compound, symmetry, case, functional, remark, result, observed
B8FeMo, C2/m, "ε_[010] = -1.5%, uniaxial", PBE, -, average DOS within approximately ±0.2 eV of the Fermi level 0.117 states/eV per atom; ΔE vs. the undeformed cell 2.658 meV atom⁻¹; uniaxial stress (tension positive) -6.945 GPa, -
FeNi, R-3m, -, AM05, -, average DOS within approximately ±0.2 eV of the Fermi level 0.907 states/eV per atom; Fermi velocity averaged over the Fermi surface 3.496 10⁵ m/s; spin polarisation near the Fermi level -46.35 %; largest local spin magnetic moment μ_spin 2.394 Bohr magnetons; ΔE relative to the CsCl-type structure -93.85 meV atom⁻¹, "FeNi (alloy, Fm-3m): ordered moment = 2.6 μB (for Fe, neutron diffuse scattering)"
AlC2InMn4, P-6m2, same cell size and shape as Ti4InAlC2, r2SCAN, -, average DOS within approximately ±0.2 eV of the Fermi level 0.435 states/eV per atom; spin polarisation near the Fermi level -24.21 %; largest local spin magnetic moment μ_spin 3.107 Bohr magnetons, -
Al2Mn2PbSn, P4mm, -, LDA, -, average DOS within approximately ±0.2 eV of the Fermi level 0.749 states/eV per atom; spin polarisation near the Fermi level -66.26 %; largest local spin magnetic moment μ_spin 1.590 Bohr magnetons, -
B2 AlNi, Pm-3m, "ε_[001] = +3.6%, uniaxial", PBEsol, -, average DOS within approximately ±0.2 eV of the Fermi level 0.417 states/eV per atom; Fermi velocity averaged over the Fermi surface 6.963 10⁵ m/s; uniaxial stress (tension positive) 3.844 GPa, -
Co2NiPt, C2/m, "(001) biaxial strain, ε = +1.2%", PBE, -, average DOS within approximately ±0.2 eV of the Fermi level 1.068 states/eV per atom; Fermi velocity averaged over the Fermi surface 3.015 10⁵ m/s; spin polarisation near the Fermi level -67.47 %; largest local spin magnetic moment μ_spin 1.822 Bohr magnetons, -
B2 PtAl, Pm-3m, -, LDA+SOC, -, average DOS within approximately ±0.2 eV of the Fermi level 0.341 states/eV per atom; Fermi velocity averaged over the Fermi surface 9.255 10⁵ m/s, -
NbS6W2, -, "2D sheet, ε_biax = +1% in plane", GFN1-xTB (tight binding), -, average DOS within approximately ±0.2 eV of the Fermi level 0.626 states/eV per atom; ΔE vs. the undeformed cell 1.996 meV atom⁻¹; mean normal membrane stress (tension positive) 1.050 N/m, -
C2TiW, R-3m, -, PBE, -, average DOS within approximately ±0.2 eV of the Fermi level 0.314 states/eV per atom; Fermi velocity averaged over the Fermi surface 5.968 10⁵ m/s, -
Mg2HfZrSi2, P-3m1, -, LAK, -, average DOS within approximately ±0.2 eV of the Fermi level 0.561 states/eV per atom, -
Mn2STe, R3m, +0.75% shear strain between [0001] and [11-20], PBE, -, average DOS within approximately ±0.2 eV of the Fermi level 0.533 states/eV per atom; Fermi velocity averaged over the Fermi surface 1.783 10⁵ m/s; spin polarisation near the Fermi level -48.75 %; largest local spin magnetic moment μ_spin 4.346 Bohr magnetons; ΔE vs. the undeformed cell 0.052 meV atom⁻¹; shear stress σs 0.082 GPa, -
MoO6W, P4/mmm, under an applied pressure of 7.5 GPa, vdW-DF2, -, average DOS within approximately ±0.2 eV of the Fermi level 0.110 states/eV per atom, -
NbSe6SnZr, -, 2D sheet, LDA, -, average DOS within approximately ±0.2 eV of the Fermi level 0.284 states/eV per atom, -
tetragonal Si2W, -, "under biaxial strain of -1.5% in the (100) plane, other dimensions fixed", revPBE, -, average DOS within approximately ±0.2 eV of the Fermi level 0.084 states/eV per atom; ΔE vs. the undeformed cell 11.26 meV atom⁻¹; average in-plane stress (σxx + σyy)/2 (tensile > 0) -9.026 GPa, -
B6La, Pm-3m, same cell size and shape as CaB6, LDA, -, average DOS within approximately ±0.2 eV of the Fermi level 0.131 states/eV per atom, -
AgCuIn, I4mm, +1% uniaxial strain along [001], PBEsol, -, average DOS within approximately ±0.2 eV of the Fermi level 0.253 states/eV per atom; Fermi velocity averaged over the Fermi surface 11.75 10⁵ m/s; ΔE vs. the undeformed cell 0.362 meV atom⁻¹; uniaxial stress (tension positive) 0.410 GPa, -
CrGe3La, P63/mmc, "(0001) biaxial strain, ε = -1%", revPBE, -, average DOS within approximately ±0.2 eV of the Fermi level 0.351 states/eV per atom; spin polarisation near the Fermi level -59.50 %; largest local spin magnetic moment μ_spin 1.383 Bohr magnetons, "unstrained CrGe3La (hexagonal perovskite, P63/mmc): ordered moment = 1.4 μB (for Cr, 5 K, neutron powder diffraction)"
CoNiSi6Ti, P3m1, -, r2SCAN, -, average DOS within approximately ±0.2 eV of the Fermi level 0.226 states/eV per atom, -
Mg2PdZn, P4/mmm, -, revTPSS, -, average DOS within approximately ±0.2 eV of the Fermi level 0.300 states/eV per atom, -
B5PSm, P4mm, "+3.6% [001] uniaxial strain, lateral dimensions fixed", PBE, -, average DOS within approximately ±0.2 eV of the Fermi level 1.142 states/eV per atom; spin polarisation near the Fermi level 71.13 %; largest local spin magnetic moment μ_spin 5.488 Bohr magnetons; ΔE vs. the undeformed cell 4.431 meV atom⁻¹; uniaxial stress (tension positive) 2.997 GPa, -
HfO6RuSr2, I4/m, "ε_[100] = +2.4%, uniaxial", SCAN, -, average DOS within approximately ±0.2 eV of the Fermi level 0.679 states/eV per atom; largest local spin magnetic moment μ_spin 0.000 Bohr magnetons, -
O2Ru, P42/mnm, -, r2SCAN, -, average DOS within approximately ±0.2 eV of the Fermi level 0.478 states/eV per atom, -
CuSe3, P4/mmm, -, PBE, doubtful, average DOS within approximately ±0.2 eV of the Fermi level 0.361 states/eV per atom, -
MoN2V, P63/mmc, -, PBE, -, average DOS within approximately ±0.2 eV of the Fermi level 0.299 states/eV per atom, -